CaInFeF₆ (space group P312); r2SCAN meta-GGA (remark: without LO-TO splitting); maximum zone-center phonon frequency (no LO-TO splitting): 478 cm⁻¹
Cs₄H₃F (space group I4/mmm); r2SCAN meta-GGA; conduction-band effective mass: 0.55 m_0
BaCO3 (space group R3m), +0.5% biaxial strain in the (0001) plane; MACE-MPA-0+D3(BJ) (machine-learned potential); volume per atom: 15.6 Å³ per atom; vs measured: unstrained BaCO3 (Pnma): volume 15.19 Å³/atom (diffraction)
HgHfBr₆ (space group R3̄), constrained to the HgHfCl₆ lattice; r2SCAN meta-GGA (remark: without LO-TO splitting); maximum zone-center phonon frequency (no LO-TO splitting): 233 cm⁻¹
FePt (space group Fddd); r2SCAN meta-GGA; DOS near E_F (about ±0.4 eV): 0.669 states/eV per atom; spin polarization ratio near the Fermi energy: -59.71 %; maximum local spin moment: 3.272 μ_B; vs measured: FePt (CuAuI type, P4/mmm): ordered moment 2.8 μB (for Fe, 300 K, atomically ordered)
ordered CdS₀.₆Se₀.₄ (space group I4̄m2), [001] axis strained uniaxially by +2%; SevenNet-l3i5 (machine-learned potential) (remark: without LO-TO splitting); maximum zone-center phonon frequency (no LO-TO splitting): 260 cm⁻¹
KRbLaBiSe₄ (space group P2/m); vdW-DF3-opt1 (remark: doubtful); conduction-band effective mass: 0.29 m_0
Mg₃CdO₂S₂ (space group C2), constrained to the Mg₃ZnO₂S₂ lattice; DFT (PBEsol); calculated electronic band gap: 1.93 eV
NiGeF₆ (space group R3̄); DFT (PBEsol); bulk elastic modulus: 39 GPa
NaCl-type CdS, [001] axis strained uniaxially by +1.5%; PBEsol+D3(BJ); volume per atom: 19.1 Å³ per atom; vs measured: unstrained CdS (F-43m): volume 24.81 Å³/atom (diffraction)
CdHg2ZnTeS3 (space group Amm2); PBEsol+U (remark: doubtful: it includes the strain energy of another functional's geometry); excess enthalpy over a mechanical mixture of Amm2 CdHg₂ZnTe₄ and Amm2 CdHg₂ZnS₄: 10.03 meV atom⁻¹
MgNbVO₂F₈ (space group Cm); r2SCAN+rVV10; formation energy per atom: -3.25 eV/atom
Na₂TlNbO₄ (space group I4̄2m); PBEsol0; calculated direct band gap: 5.404 eV
LaTaO₄ (space group I4₁/a), (001) in-plane biaxial strain of +3.6%, no out-of-plane cell relaxation; SCAN+rVV10; calculated direct band gap: 5.195 eV
GaBr2I (space group C2/m), at 1 GPa; HSE06+D3; maximum distance from Br to its first-shell neighbors: 2.459 Å; dilatation ΔV/V: -13.45 %
RuCuGa₂ (space group P4/mmm), constrained to the RuIrGa₂ lattice; HSE06 hybrid DFT; DOS near E_F (about ±0.2 eV): 0.291 states/eV per atom